DFT results

* zirconium titanate (ZrTiO4) (space group P2/c), (010) surface, 11.0 Å film: HSE06 computed energy gap 4.37 eV; vs experimental value: bulk ZrTiO4 (alloy, Pbcn): band gap = 3.65 eV (diffuse reflectance at room temperature)
* reidite (zirconium(IV) silicate): PBEsol computed energy gap 4.25 eV; vs experimental value: ZrSiO4 (phase not stated): band gap = 6.5 eV (approximate)